zincblende indium(III) antimonide (F4̄3m, #216) by DFT (PBE) -> volume 36 A^3/atom; vs observed: volume 33.85 Å³/atom (diffraction)
L12 PdAu₃ (Pm3̄m, #221) by hybrid DFT (HSE06) -> volume 17 A^3/atom
Tl₆SI₄ (P4/mnc, #128) by BLYP (remark: it relaxed far from the starting structure) -> theoretical bandgap 2.0 eV; vs observed: band gap 2.04 eV (direct)
1T-ZrS2 (P-3m1) by OFR2 (remark: without LO-TO splitting) -> highest Γ-point phonon frequency 329 cm-1; vs observed: highest zone-centre phonon 332.7 cm⁻¹ (1T trigonal (phase I), powder, Raman scattering)
InSb₂Se₄Br (C2/m, #12) by DFT (PBEsol) -> theoretical minimum direct band gap 1.04 eV; vs observed: band gap 1.35 eV (UV-vis diffuse reflectance)
Co₃Al₂Si₃O₁₂ garnet by r²SCAN+rVV10 -> Co spin moment 2.63 μ_B
BaY₂ZnO₅ (Pnma, #62) by RPBE (remark: of the electrons alone, at long wavelengths) -> optical index n 2.12, birefringence magnitude 0.0229
NaCrSi2O6 (C2/c) by r²SCAN+D3 -> theoretical minimum direct band gap 3.01 eV
full-Heusler Pd₂HfGa by PET-OMATPES (a learned potential that was trained on r²SCAN), at its own relaxed structure and not DFT's -> volume 16 A^3/atom
α-lanthanum(III) sulfide by HSE06+D3 -> formation energy -2.5 eV atom⁻¹; vs observed: formation enthalpy -1184.1 kJ/mol, or -2.4545 eV/atom (rhomb, 298 K)
LuNi (Pnma, #62) by r²SCAN+rVV10 -> atomization energy per atom 5.20 eV atom⁻¹
ZnS2 (Pa-3) by SCAN -> formation energy -0.5 eV atom⁻¹